First-principles data

Crystal, Space group, Case, Method, Result, experiment
ZnInGaTe4, C2, -, HSE06@PBE, calculated smallest direct gap 1.636 eV, -
PbCd2SSe2, P-3m1, +2.4% equibiaxial strain in (0001), WC, "energy relative to the unstrained cell 7.887 meV/atom; mean in-plane stress, positive in tension 2.176 GPa", -
Na2Te, P63/mmc, -, LDA, volume 26 Å³/atom, Na2Te (Fm-3m): volume 32.60 Å³/atom (diffraction)
ordered WSe1.25S0.75, Cm, -2.4% equibiaxial strain in (100), HSE06+D3(BJ), calculated band gap 1.4 eV, -